orthorhombic YTaO4 (space group #65) | MACE-MPA-0 (machine-learned potential) (remark: without LO-TO splitting) | highest phonon wavenumber at q = 0 (without LO–TO splitting): 771 1/cm; vs experiment: YTaO4 (C2/c): highest zone-centre phonon = 825 cm⁻¹ (powder, Raman at room temperature)